Simulation summary

DFT (LDA) run on Sr₂GeNAs (P2₁/m), (010) surface, thickness t = 5.9 Å finished: calculated Eg (direct) = 0.531 eV
DFT-PBEsol run on BaMgBiF (P4/nmm), (100) surface, thickness t = 11.6 Å finished: calculated Eg (direct) = 0.678 eV [observed: bulk BaMgBiF (LaOAgS-type (1111) tetragonal, P4/nmm): band gap 0.9 eV (powder, diffuse reflectance)]